Q: What does r²SCAN give for a (010)-oriented surface of Fe2Sr2LiN3 in C2/c, No. 15?
A: The surface energy σ is 1.15 J/m2.

Q: What does r²SCAN give for a (111)-oriented surface of MoUC2 in Pnma, No. 62?
A: The surface energy σ is 2.33 J/m2.

Task: estimate the r2SCAN+rVV10 result for SnTe in R3m, No. 160.
Answer: magnetic moment 0.00 μ_B/atom

Q: What does r²SCAN give for Cr2NdGe2N in P4/mmm, No. 123 (remark: 4f moments left out)?
A: The magnetic moment is 0.00 μ_B/atom.

Q: What does r²SCAN give for a (100)-oriented surface of Pd5MnSi in P4/mmm, No. 123?
A: The surface energy σ is 1.65 J/m2.

Q: What does r²SCAN give for dilute-limit S incorporation in TaTiC2 in P4/mmm, No. 123?
A: The enthalpy of solution of S substituting for C is -0.55 eV, the C-site substitutional solution enthalpy of S at solute saturation is 1.70 eV and the S_C defect relaxation volume ΔV_rel is 9.5 Å3.

Task: estimate the r²SCAN result for a (111)-oriented surface of Nb2SmN4 in Pnma, No. 62.
Answer: surface energy σ 1.39 J/m2

Q: What does r2SCAN+rVV10 give for NbZrO4F in P222_1, No. 17?
A: The calculated energy band gap is 3.56 eV.

Q: What does r²SCAN give for Ni4Ta5P4 in I4/m, No. 87?
A: The proportion of the equilibrium crystal habit covered by {001} faces is 1.9 %.

Task: estimate the r²SCAN result for a (010)-oriented surface of CoMgGe2 in Cmcm, No. 63 (remark: on (010), N next to Mg, H to Ge and Mg).
Answer: dissociative chemisorption energy of NH3 with fragments on neighbouring sites at the r²SCAN level -0.76 eV

Q: What does r²SCAN give for Ba3V4O13 in C2/c?
A: The electronic part of the relative permittivity (ε_el) is 3.32, the lowest zone-centre optical mode frequency is 51 cm⁻¹ and the highest Γ-point phonon frequency including LO–TO splitting is 986 cm⁻¹.

Task: estimate the r²SCAN result for Ga18CuMo36C18 in Amm2, No. 38 (no spin).
Answer: ΔH_f -0.10 eV atom⁻¹

Q: What does an estimate of Ce³⁺'s light (PBEsol ΔSCF and a learned potential's force constants, scaled to measurement) give for Ca3PbSe4 in Pmmm?
A: The estimated Ce³⁺ 5d→4f emission energy is 2.69 eV.

Task: estimate the r²SCAN result for Cu4O9P2 in P-1, No. 2.
Answer: maximum on-site magnetic moment 0.67 μ_B, μ_0M 0.00 T and FM stabilisation energy against the most favourable competing order -18 meV per magnetic atom

Task: estimate the r²SCAN result for a (310)-oriented surface of ZnNi3C in Pm-3m, No. 221 (no spin).
Answer: surface energy σ 1.91 J/m2

Q: What does DD-r2SCANH with spin-orbit coupling give for BiAsS3 in Pnma, No. 62?
A: The calculated energy band gap is 1.51 eV.

When SnSe2 (trigonal, P-3m1) is measured, the band gap is 0.97 eV.
Q: What does DD-RSH-CAM with spin-orbit coupling give for SnSe2 in P2_1/c, No. 14?
A: The calculated energy band gap is 2.80 eV.

Q: What does r²SCAN give for a (102)-oriented surface of W3V4 in I4/mmm, No. 139?
A: The surface energy σ is 3.35 J/m2.

Task: estimate the HSEsol result for Hg2Cd2ZnSe5 in I-4m2.
Answer: calculated direct band gap 0.70 eV, ρ 6.70 g/cm3 and energy relative to the most stable decomposition products 11 meV atom⁻¹

Task: estimate the r²SCAN result for PbNa4O4 in P-1, No. 2.
Answer: atomic volume 15.4 A^3/atom

Task: estimate the HSE result for ZnCd2CaTe4 in I-4, No. 82.
Answer: calculated energy band gap 2.13 eV

Q: What does r²SCAN give for Ga2PdHf in Pnma, No. 62?
A: The ρ is 10.78 g/cm3, the energy relative to the most stable decomposition products is -5 meV atom⁻¹, the cohesion energy is 4.70 eV atom⁻¹ and the total DOS at the Fermi energy is 0.14 per eV per atom.

Q: What does r²SCAN give for Zn2GeSe4 in I-4, No. 82?
A: The atomic volume is 23.9 A^3/atom.

Q: What does r²SCAN give for Zr3BS3 in P2_1/m, No. 11?
A: The ρ is 4.74 g/cm3, the energy relative to the most stable decomposition products is 100 meV atom⁻¹, the cohesion energy is 6.18 eV atom⁻¹ and the total DOS at the Fermi energy is 0.26 per eV per atom.